| Formula | Space group | System | experiment | Theory | Result |
|---|---|---|---|---|---|
| cubic LiSbF6 (lithium hexafluoroantimonate(V)) | Fm-3m, no. 225 | - | - | LDA | ΔH_f -2.7 eV atom⁻¹ |
| 18R-zinc(II) sulfide | - | - | ZnS (P63mc): volume 19.81 Å³/atom (diffraction) | PBEsol | atomic volume 19 Å^3/atom |
| TiNi4Au | F-43m | at 2.5 GPa | - | LDA | calculated E_g 0.0 eV |
| trigonal Ga2B2N3Sb | P3m1, no. 156 | - | - | r2SCAN | electronic DOS in a window of about ±0.2 eV centered on the Fermi energy 0.165 states/eV per atom |
| L21 MnFe2Si | - | biaxially strained by -1% in the (001) plane | unstrained MnFe2Si (Fm-3m): saturation moment per atom 0.4625 μB (2 K, spontaneous magnetization) | PBEsol | magnetic moment per atom 0.8 Bohr magnetons per atom |
| monoclinic VCuTe2 | P2_1/m, no. 11 | ↑↓↑↓ spin order | - | HSE06 | calculated E_g 0.0 eV |
| triclinic Cd8Mg2SeSTe8 | P1, no. 1 | under 3 GPa | - | r2SCAN | atomic volume 31 Å^3/atom |
| tetragonal Bi2O2Se (bismuth oxyselenide) | I4/mmm, no. 139 | applied [001]–[100] shear of +1.5% | - | PBEsol | calculated minimum direct band gap 1.431 eV |